DFT results

evGW0 gives InGeSe3 [P-31m] a theoretical energy gap of 1.67 eV.

HSE06 gives Ag2BeSiS4 [Pc] a theoretical energy gap of 3.59 eV.

HSE06 gives CdIn2GeN4 [I-42m] a theoretical energy gap of 1.15 eV.

r²SCAN+U gives Mn3TeO8 [P1] a theoretical energy gap of 0.92 eV.

r2SCAN predicts that lithium lead triiodide (LiPbI3) [P21/m] has a theoretical energy gap of 3.05 eV.

r2SCAN gives Au(SO2)(AsF6) [P21/c] a theoretical energy gap of 1.72 eV.

HSE06 predicts that La7Y24AlO48 [R-3] has a theoretical energy gap of 5.25 eV.

HSE06 predicts that Pb4SeS3 [R-3m] has a theoretical energy gap of 0.79 eV.

HSE06 gives orthorhombic lanthanum indium oxide a theoretical energy gap of 4.31 eV.

HSE06 predicts that LaAgCdP2 [P3m1] has a theoretical energy gap of 1.17 eV.

r²SCANh predicts that PrBi7In8O24 [P1] (remark: 4f levels left out) has a theoretical energy gap of 4.11 eV.

HSE06 predicts that La4PtSe3 [R-3m] has a theoretical energy gap of 0.00 eV.

HSE06 gives YSbSe3 [P21/m] a theoretical energy gap of 1.38 eV.

r²SCANh predicts that CuInTe2 [I-42d] has a theoretical energy gap of 1.02 eV. In experiments on it, the band gap is 1.06 eV.

HSE06 predicts that AgZn7Ni8O16 [R-3m] has a theoretical energy gap of 0.00 eV.

HSE06 gives CsErMgTe3 [Cmcm] (remark: 4f levels left out) a theoretical energy gap of 2.46 eV.

G0W0 with spin-orbit coupling predicts that BiBr2F [Immm] has a theoretical energy gap of 3.47 eV.

DD-r²SCANH with spin-orbit coupling gives CuInW2O8 [C2/c] a theoretical energy gap of 1.60 eV.

HSE06 gives lithium zinc orthogermanate (Li2ZnGeO4) [Pc] a theoretical energy gap of 5.05 eV.

r2SCAN predicts that La3AlC3 [P21/c] has a theoretical energy gap of 0.53 eV.

r²SCANh predicts that WSi15C16 [I-43m] has a theoretical energy gap of 0.71 eV.

HSE06 predicts that rubidium tribromoplumbate (RbPbBr3) [Cmcm] has a theoretical energy gap of 3.55 eV.

r²SCANh gives SnNb(PO4)3 [R3] (no spin) a theoretical energy gap of 4.62 eV.

DD-RSH-CAM with spin-orbit coupling predicts that K3GeTe3 [C2/c] has a theoretical energy gap of 2.51 eV.